{"formula": "tetragonal nickel silicide (NiSi2)", "sg": "P4/mmm", "xc": "PET-OMat-S (machine-learned potential)", "atomic volume [Å³/atom]": 13, "experiment": "NiSi2 (Fm-3m): volume 13.17 Å³/atom (diffraction)"}
{"formula": "tetragonal TiTa3Co8 intermetallic", "sg": "P-4m2", "case": "-3% biaxial strain in (001), no Poisson relaxation", "xc": "PET-OMat-S (machine-learned potential)", "strain energy [meV atom⁻¹]": 37.33, "direction-averaged in-plane stress σip (positive for tension) [GPa]": -17.34}
{"formula": "wurtzite MgTe", "case": "+1.5% equibiaxial strain in (0001)", "xc": "PBE", "remark": "without LO-TO splitting", "highest-frequency Γ mode without LO–TO splitting [cm-1]": 248}
{"formula": "SrAgAs", "sg": "P63/mmc", "xc": "LDA", "a-axis length [Å]": 4.439, "unit-cell parameter c [Å]": 8.168, "D_calc [g/cm3]": 6.442, "mean nearest-neighbour (NN) spacing [Å]": 2.801, "shortest As–neighbor distance in the first coordination shell [Å]": 2.563, "distance from As to its farthest first-shell neighbor [Å]": 2.563, "experiment": "a = 4.528, c = 8.294 Å (powder XRD)"}
{"formula": "cubic nickel titanium tin oxide (Ni4TiSnO8)", "sg": "F-43m", "xc": "LDA", "remark": "not the ground state; doubtful: the gap is so narrow that the bands may be crossed or inverted", "calculated energy gap [eV]": 0.0}
{"formula": "rhombohedral lanthanum yttrium gallium oxide (LaYGa2O6)", "sg": "R32", "case": "under an applied pressure of 15 GPa", "xc": "AM05", "calculated smallest direct gap [eV]": 4.207}
{"formula": "FeCoPdCu", "sg": "Pmmm", "xc": "LAK", "DOS within ~0.2 eV of EF [states/eV per atom]": 0.513, "mean Fermi speed [10⁵ m/s]": 4.112, "spin polarization ratio near the Fermi energy [%]": -58.12, "highest spin moment of any atom [μ_B]": 3.248}
{"formula": "K5NiAs2", "sg": "P63/mmc", "xc": "PBE", "magnetization M [μB per atom]": 0.1}
{"formula": "orthorhombic Mo3WS2Te6", "sg": "Imm2", "xc": "PBE", "calculated energy gap [eV]": 0.5}
{"formula": "monoclinic Ge2OF2", "sg": "C2/m", "case": "-1.5% equibiaxial strain in (001)", "xc": "GW (G₀W₀@PBEsol)", "calculated energy gap [eV]": 4.5}
{"formula": "WV3O8", "sg": "Pmmm", "xc": "rSCAN", "DOS within ~0.4 eV of EF [states/eV per atom]": 0.401, "spin polarization ratio near the Fermi energy [%]": 86.37, "highest spin moment of any atom [μ_B]": 1.629}
{"formula": "tetragonal strontium indium vanadium oxide (SrInVO4)", "sg": "I4mm", "case": "under an applied pressure of 2.5 GPa", "xc": "r2SCAN", "remark": "doubtful: a missing or small moment may come from starting with too little spin, or none", "DOS within ~0.2 eV of EF [states/eV per atom]": 0.279}
{"formula": "cubic copper oxide (Cu2O3)", "sg": "Pn-3m", "xc": "PBEsol", "atomic volume [Å³/atom]": 10}
{"formula": "trigonal Al2In4P3Sb3", "sg": "P3m1", "case": "+2.25% uniaxial deformation along [0001], cell otherwise fixed", "xc": "PBEsol", "strain energy [meV atom⁻¹]": 4.588, "tension-positive uniaxial stress [GPa]": 2.318}
{"formula": "monoclinic potassium lithium molybdenum oxide (KLiMoO4)", "sg": "Cm", "xc": "MACE-MPA-0 (machine-learned potential)", "atomic volume [Å³/atom]": 18}
{"formula": "alpha-GeTe", "sg": "R3m", "case": "+1.6% equibiaxial strain in (11-20)", "xc": "PBEsol", "strain perpendicular to the (11-20) plane [%]": -0.712}
{"formula": "orthorhombic Ga2In2P3Sb", "sg": "Amm2", "case": "-2.4% uniaxial deformation along [100]", "xc": "PBE", "distance from P to its farthest first-shell neighbor [Å]": 2.594, "mean lateral strain ε_lat [%]": 0.578}
{"formula": "monoclinic barium cobalt aluminum fluoride (Ba2CoAlF9)", "sg": "P2_1", "xc": "PBE+U", "formation energy from the elements [eV atom⁻¹]": -3.7}
{"formula": "BiAlPAs", "sg": "R3m", "xc": "r2SCAN", "atomic volume [Å³/atom]": 27}
{"formula": "monoclinic Sn4SeSTe2", "sg": "P2/m", "xc": "PBE", "remark": "doubtful: it includes the strain energy of another functional's geometry", "formation energy from the elements [eV atom⁻¹]": -0.3}
{"formula": "Co3NiTi2", "sg": "Amm2", "xc": "PBEsol", "D_calc [g/cm3]": 7.883, "mean nearest-neighbour (NN) spacing [Å]": 2.443, "a-axis length [Å]": 3.626, "length of lattice vector b [Å]": 3.527, "unit-cell parameter c [Å]": 10.91, "mean Ti-site bond distance (CN = 14) [Å]": 2.703}
{"formula": "AuCu3-type Ga3Sc", "case": "lattice parameters set to ScAl3 values", "xc": "vdW-DF-cx", "C44 [GPa]": 37.54, "Poisson's ratio (Voigt–Reuss–Hill average)": 0.279, "isotropic aggregate VP [km s⁻¹]": 4.528, "vt (polycrystal) [km s⁻¹]": 2.506, "Debye temperature derived from elastic moduli [K]": 321.8}
{"formula": "tetragonal barium titanium tantalum oxide (Ba2TiTaO6)", "sg": "P4/mmm", "case": "-1.2% equibiaxial strain in (100)", "xc": "PBEsol", "DOS within ~0.2 eV of EF [states/eV per atom]": 0.204, "strain energy [meV atom⁻¹]": 4.926, "direction-averaged in-plane stress σip (positive for tension) [GPa]": -4.893}
{"formula": "orthorhombic SnGe2SiO8", "sg": "Immm", "xc": "MACE-MPA-0 (machine-learned potential)", "formation energy from the elements [eV atom⁻¹]": -2.0}